DFT results

compound & symmetry & system & functional & remark & result & experiment \\
\hline
tetragonal ZrOSe & P4/nmm, #129 & - & r²SCAN & - & formation enthalpy -2.60 eV atom⁻¹ & - \\
WCr2RuRh6 & Amm2 & - & r²SCAN & - & G 123 GPa; elastic modulus 318 GPa & - \\
monoclinic LiCl·6H$_2$O & C2, #5 & - & r²SCAN+D3 & - & mean atomic volume 7.5 Å³/atom & - \\
orthorhombic TlAgSe & Pnma, #62 & - & HSE06 & - & calculated minimum direct energy gap 1.20 eV; calculated band gap with SOC 0.94 eV & - \\
H5P3O10 & P1 & - & r²SCAN+rVV10 & - & total magnetic moment per atom 0.00 μB per atom & - \\
trigonal Li$_4$EuYbO$_4$ & P$\bar{3}$m1, #164 & - & r²SCAN & - & formation enthalpy -2.36 eV atom⁻¹ & - \\
trigonal NaSnSb & P3m1, #156 & - & r²SCAN & - & formation enthalpy -0.31 eV atom⁻¹ & - \\
cubic potassium fluorotitanate (K$_2$TiF$_6$) & Fm$\bar{3}$m, #225 & - & r²SCAN & - & total magnetic moment per atom 0.00 μB per atom & - \\
hexagonal GeSb2Te4 & R-3m & - & r²SCAN+rVV10 & - & ρ$_{calc}$ 6.33 g/cm3; formation energy ΔE$_{cp}$ relative to the most competing phases 8 meV/atom; cohesive energy 2.91 eV atom⁻¹ & density 6.467 g/cm³ (stable, layered, calculated from lattice parameters) \\
tetragonal TiI₂F₂ & I4/mmm & - & HSE06 & - & calculated minimum direct energy gap 0.87 eV & - \\
trigonal FeRh$_2$O$_5$H & P$\bar{3}$m1, #164 & - & r²SCAN+rVV10 & - & formation enthalpy -1.16 eV atom⁻¹ & - \\
Lu3Mg3Ga2B & P-62m & no spin & r²SCAN & - & calculated bandgap energy 0.00 eV & - \\
tetragonal Ti$_2$ReCu$_2$H$_2$ & I4mm, #107 & - & r²SCAN & - & ρ$_{calc}$ 9.05 g/cm3; cohesive energy 4.36 eV atom⁻¹; electronic density of states at the Fermi level N(E$_F$) 0.275 per eV per atom & - \\
cubic LiMgAs & F$\bar{4}$3m, #216 & - & r²SCAN+rVV10 & - & exothermicity of the O$_2$ uptake reaction 9.07 eV per molecule; first-step O$_2$ uptake by mass 15.1 % & - \\
trigonal RbSb & P3$_1$21, #152 & - & r²SCAN+rVV10 & - & mean atomic volume 43.9 Å³/atom & RbSb (P21/c): volume 41.24 Å³/atom (293 K, diffraction) \\
monoclinic MgSn$_2$F$_6$ & P2$_1$/c, #14 & - & r²SCAN & - & ρ$_{calc}$ 3.73 g/cm3; cohesive energy 4.36 eV atom⁻¹ & - \\
SnGe2Br4 & P-3m1 & - & HSE06 & - & calculated bandgap energy 0.69 eV & - \\
monoclinic GeSbSe$_2$I & C2/m, #12 & - & optB86b-vdW & the crystal is unstable & reaction energy for release of solid iodine 0.42 eV per I atom & - \\
Li2NiCoO4 & P-1 & - & r²SCAN+U & - & calculated minimum direct energy gap 1.07 eV & - \\
rhombohedral Zr$_3$N$_2$Se$_2$Br$_2$ & R$\bar{3}$m, #166 & - & r²SCAN+rVV10 & - & mean atomic volume 21.0 Å³/atom & - \\
orthorhombic CdNiVO₄ & Imma & - & r²SCAN & - & total magnetic moment per atom 0.43 μB per atom & - \\
monoclinic TiCl$_2$F$_2$ & C2/m, #12 & - & r²SCAN+rVV10 & - & G 14 GPa; elastic modulus 34 GPa & - \\
orthorhombic ZnCoMn$_2$F$_8$ & Immm, #71 & - & PBE & - & ρ$_{calc}$ 4.17 g/cm3; formation energy ΔE$_{cp}$ relative to the most competing phases 41 meV/atom; cohesive energy 4.10 eV atom⁻¹ & - \\
orthorhombic LaAsS & Pnma, #62 & - & r²SCAN & - & calculated minimum direct energy gap 0.49 eV & - \\